Compound, Space group, Case, observed, Theory, Result
wurtzite BP, P63mc, +6.75% shear strain between [1-100] and [11-20], -, HSE06, mean nearest-neighbor separation 1.923 Å; shortest P–neighbor distance in the first coordination shell 1.923 Å; largest P–ligand distance in the first coordination shell 1.983 Å
InAlSe2, P4/mmm, -, -, PET-OMat-S (machine-learned potential), Voigt–Reuss–Hill shear modulus 19.38 GPa; Hill Young's modulus E_H 50.85 GPa; elastic stiffness constant C11 71.04 GPa; elastic stiffness constant C12 35.81 GPa; elastic stiffness constant C13 29.25 GPa; elastic stiffness constant C33 75.34 GPa
monoclinic Hg₃Bi₂S₂Cl₈, C2/m, (100) in-plane biaxial strain of +0.8%, unstrained Hg3Bi2S2Cl8 (C2/m): band gap 3.26 eV (optical measurement), HSE06@PBE, calculated bandgap 3.99 eV
rhombohedral C₆H₁₂N₃OP, R3m, at a pressure of 8 GPa, -, HSE06+D3, volume change -20.63 %
Li3AuTe2, I4132, -, -, SevenNet-0 (machine-learned potential), Voigt–Reuss–Hill shear modulus 5.36 GPa; Hill Young's modulus E_H 13.88 GPa; elastic stiffness constant C11 12.87 GPa; elastic stiffness constant C12 10.50 GPa; elastic stiffness constant C44 12.74 GPa; ν (Hill average) 0.295
ScGaAl2O6, P-3m1, +3% uniaxial strain along [0001], -, PBEsol+SOC, calculated bandgap 3.35 eV
rhombohedral Pb₄P₅N₃, R3, -, -, r2SCAN, ΔH_f 0.19 eV/atom
tetragonal FePdAl₂, P4/mmm, keeping the FeNiAl₂ lattice, -, PBEsol, lowest optical phonon frequency at Γ (imaginary shown as negative) 179.7 1/cm
trigonal Sn₄SiS₄Se₆, P3m1, -, -, HSE06+D3, atomic volume 24.3 A^3/atom
tetragonal Ir₃Pt₄Cu, P4/mmm, -, -, PBEsol, elastic stiffness constant C33 382.8 GPa; elastic stiffness constant C44 148.4 GPa; ν (Hill average) 0.323; polycrystalline P-wave velocity 4.705 km/s; polycrystalline transverse sound velocity 2.408 km/s; Debye temperature derived from elastic moduli 331.3 K
hexagonal YNi₂Ga, P6₃/mmc, (0001) in-plane biaxial strain of -4.5%, -, PBEsol, atomic volume 15.1 A^3/atom
orthorhombic KInS₂, Pna2₁, (100) in-plane biaxial strain of +2%, -, HSE06, calculated bandgap 3.01 eV
MgCdHg2Te4, P3m1, -, -, r2SCAN, directionally averaged hole effective mass (harmonic mean) 0.111 m_0
trigonal MgSc₂SnO₆, P3̄m1, -, -, MACE-MPA-0+D3(BJ) (machine-learned potential), lowest optical phonon frequency at Γ (imaginary shown as negative) 47.90 1/cm
monoclinic TiMnSe₄, P2/m, -, -, rev-vdW-DF2, atomic volume 20.7 A^3/atom
orthorhombic Zr₃CuN, Cmcm, -, -, r2SCAN, Debye temperature derived from elastic moduli 424.3 K